With DFT-r2SCAN, we obtain for Hg2TaNbO6 (Ima2) an elastic shear modulus of 32 GPa and an elastic modulus (E) of 88 GPa.
With PBEsol+U, we obtain for columbite-type MnV2O6 (remark: without LO-TO splitting) an ω_max(Γ) of 868 cm-1.
With DFT-r2SCAN, we obtain for NbMoN (No. 129) (spin-orbit: if heavy) a r2SCAN square-wire resistivity ρ (w = 8 nm, T = 300 K, any SOC correction included) of 24.3 μΩ·cm.
With DFT-HSE06, we obtain for Li2CaYPd2PbBi (No. 115) a calculated E_g (direct) of 0.30 eV.
Calculations on K3ReN3 (P63/m) with DFT-r2SCAN (remark: the magnetic order is undecided) yield a magnetic moment of 0.00 μB/atom.
With vdW-DF-cx, we obtain for YSn2 (No. 63) a magnetic moment of 0.00 μB/atom.
Calculations on a (112) slab of NbRhGe (No. 62) with r2SCAN+rVV10 yield a surface energy per unit area of 2.34 J m-2.
With r2SCAN+rVV10, we obtain for AlHf3S6 (I41/amd) an avg. imaginary dielectric constant from band-to-band transitions (800–2500 nm) of 8.1, a volume-normalized absorption cross-section of a small spherical particle in water, averaged over λ = 700–1350 nm of 9.7 μm² per μm³ and a volume-normalized absorption cross-section of a small spherical particle in water, averaged over λ = 400–700 nm of 12.8 μm² per μm³.
Calculations on ScAsS3 (No. 62) (temperature: 300) with Boltzmann equation in PET-MAD, on a structure that the potential relaxed and DFT didn't yield a relative weight of the Wigner coherence term in κ_lat at 300 K (BTE with an ML interatomic potential) of 4.46 %, a 4ph share of the total scattering rate of heat-carrying phonons at 300 K (phonon BTE with an ML potential) of 5.4 %, a phonon MFP at 50% of cumulative κ_L at 300 K from the Boltzmann transport equation with an MLIP of 37.9 nm, a κ_lat (a axis, 300 K, MLIP-BTE) of 2.66 W/(m·K), a MLIP-based phonon thermal conductivity in the b direction at 300 K from Boltzmann transport theory of 8.77 W/(m·K) and a c-axis lattice thermal conductivity at 300 K from the Boltzmann transport equation with a machine-learned potential of 1.65 W/(m·K).
With optB86b-vdW, we obtain for BS (C2/m) an E_f of -0.44 eV per atom.
With the Boltzmann equation for a metal (on r2SCAN's electron-phonon coupling, with PBEsol's spin-orbit correction), we obtain for TaNbGeSi3 (No. 99) (spin-orbit: if heavy) a resistivity due to phonon scattering at 300 K, calculated with the r2SCAN functional and any correction for spin-orbit interaction of 11.83 μΩ·cm, a phonon-limited resistivity at 300 K along the most conductive direction (r2SCAN, with any spin-orbit correction) of 10.66 μΩ·cm, a ρ_max/ρ_min over directions (r2SCAN, SOC-corrected where applicable) of 1.42, a conduction-electron mean free path at 300 K calculated with r2SCAN plus any correction for spin-orbit interaction of 11.9 nm, a Drude momentum relaxation time of electrons at 300 K in r2SCAN, with any spin-orbit coupling correction included of 13.8 fs and a r2SCAN square-wire resistivity ρ (w = 8 nm, T = 300 K, any SOC correction included) of 27.4 μΩ·cm.
Calculations on Hf3CO4 (Cmcm) (temperature: 300) with Boltzmann equation in r2SCAN yield a r2SCAN direction-averaged lattice thermal conductivity κ_L at 300 K of 14.3 W/(m·K), a minimum over directions of the lattice thermal conductivity κ_l at 300 K from r2SCAN Boltzmann transport of 12.06 W/(m·K), a κ_L anisotropy (max/min) at 300 K from the r²SCAN phonon BTE of 1.30, an average relative linewidth ⟨Γ/ω⟩ at 300 K from the r2SCAN phonon Boltzmann equation of 1.30 % and a fractional contribution of intermode tunnelling to κ_ph at T = 300 K from the phonon Boltzmann equation in r2SCAN of 2.00 %.
Calculations on SrSnSe2 (No. 123) with DFT-r2SCAN yield a magnetic moment of 0.00 μB/atom.
Calculations on beta-cristobalite SiO2 (I-42d) with r2SCAN, for one domain at 0 K yield an absolute c-axis piezoelectric strain coefficient d_33 of 0.0 pC/N.
With DFT-r2SCAN, we obtain for Sc4Nb5C4N5 (No. 164) an elastic shear modulus of 189 GPa and an elastic modulus (E) of 458 GPa.
With r2SCAN+rVV10, we obtain for a (101) slab of LiGaS2 (No. 122) a surface energy per unit area of 0.73 J m-2.
In experiments on WSi2 (tetragonal, I4/mmm), the linear thermal expansion coefficient is 8.2 10⁻⁶/K and the linear thermal expansion coefficient is 7.5 10⁻⁶/K (single crystal, in the basal plane, 293 to 1073 K). With a learned potential, quasi-harmonic to first order, on a structure that the potential relaxed and DFT didn't, we obtain for hexagonal WSi2 an α_L (directional avg., 300 K, ML potential) of 7.3 ×10⁻⁶ K⁻¹, a linear thermal expansivity α averaged over 300–1000 K with a machine-learned force field of 8.1 ×10⁻⁶ K⁻¹, a mean Grüneisen constant at 300 K using a machine-learned force field of 1.88, a MLIP-predicted isochoric thermal pressure coefficient at 300 K of 4.97 MPa/K, a lattice thermal expansion coefficient (1/a)(da/dT) at 300 K with an ML potential of 8.5 ×10⁻⁶ K⁻¹ and a coefficient of thermal expansion in the b direction at 300 K calculated with a machine learning interatomic potential of 8.5 ×10⁻⁶ K⁻¹.
With r2SCAN+rVV10, we obtain for a (100) slab of AgSi2SbAs2 (No. 36) a surface energy per unit area of 0.49 J m-2.
Experimentally, FeVO4 (P-1) has an ordered moment of 4.51 μB (for Fe, the largest of three sites, along the ellipse's major axis, at 2 K, by neutron diffraction). Calculations on FeVO4 (No. 109) with r2SCAN+U yield a maximum local magnetic moment of 3.93 μB, a saturation magnetisation μ_0M_s of 0.00 T and an energy gain of the FM state over the most stable alternative spin configuration of -71.2 meV per magnetic atom.
Calculations on LiAl2PS2 (Pnnm) with DFT-r2SCAN yield an ε_elec from r2SCAN of 4.85.
Calculations on In4Sb3 (No. 166) with r2SCAN, from the Fermi surface yield a ⟨ω_p⟩ (r2SCAN) of 5.54 eV.
With DFT-HSE06, we obtain for Pb2ThS4 (I-42d) (wavelength: 193) a HSE06 refractive index at 193 nm of 1.67 and a birefringence at 193 nm from the HSE06 band structure of 0.101.
Calculations on InNb3Te2I6 (No. 156) with r2SCAN+rVV10 yield an incompressibility of 19 GPa.
Calculations on Cu15Zn8GeS24 (No. 156) with DFT-r2SCAN yield a magnetic moment of 0.00 μB/atom.
Calculations on the (0001) surface of Rb2Sn2O3 (R-3m) with DFT-r2SCAN (remark: may be polar) yield a surface energy per unit area of 0.46 J m-2.
With DFT-r2SCAN, we obtain for half-Heusler MgPtSn an atomic volume of 20.8 A^3/atom.
Measurements on ZnGa2O4 (Fd-3m) find a thermal conductivity of 22.9 W/(m K) (single crystal, 295 K, 2-omega method). Calculations on spinel ZnGa2O4 (temperature: 300) with DFT-r2SCAN yield a max. principal κ_L (300 K, BTE, r2SCAN) of 23.68 W/(m·K), an average lattice thermal conductivity κ_L at 300 K without isotope scattering (Boltzmann transport equation, r2SCAN) of 24.14 W/(m·K), a four-phonon (4ph) share of scattering among the phonons responsible for heat transport at 300 K from the Peierls–Boltzmann equation in r2SCAN of 4.3 %, a thermal-conductivity-weighted median phonon mean free path at 300 K from r2SCAN BTE calculations of 181.5 nm, a lattice thermal conductivity along the a axis at 300 K from the Boltzmann transport equation with r2SCAN of 23.68 W/(m·K) and a lattice thermal conductivity along the b axis at 300 K (BTE, r2SCAN) of 23.68 W/(m·K).
Experiment gives La2WO6 (phase not stated) a formation enthalpy of -2807 kJ/mol. With DFT-r2SCAN, we obtain for high-temperature La2WO6 an E_f of -3.27 eV per atom.
Calculations on LiAl4 (No. 87) with DFT-r2SCAN yield a principal plasma energy ratio ħω_p,mid/ħω_p,max of 0.95, a planar-surface α_s of 16 %, a daylight transmittance at a film thickness of 10 nm of 9 %, a negative of the ratio of the real to the imaginary part of the permittivity at 350 nm of 2.91, a R at 350 nm of 86 % and a difference in reflectivity between polarization directions at a wavelength of 350 nm of 0 points.
Calculations on Fe3Ag2Au3 (No. 123) with DFT-r2SCAN (remark: the magnetic order is undecided) yield a magnetic moment of 0.00 μB/atom.
Calculations on a (110) slab of Sr2PtAs2 (No. 71) with DFT-r2SCAN yield a surface energy per unit area of 0.56 J m-2.
Calculations on K4ZnSeS2 (P-1) with a learned potential, on a structure that the potential relaxed and DFT didn't yield a V_MLIP (MLIP-relaxed geometry, not DFT-relaxed) of 28.81 A^3/atom, a formation energy from a machine-learning potential on its own relaxed structure without DFT relaxation of -1.216 eV per atom and a ML-potential decomposition energy (negative if stable, structure relaxed by the potential and not by DFT) of 58 meV/atom.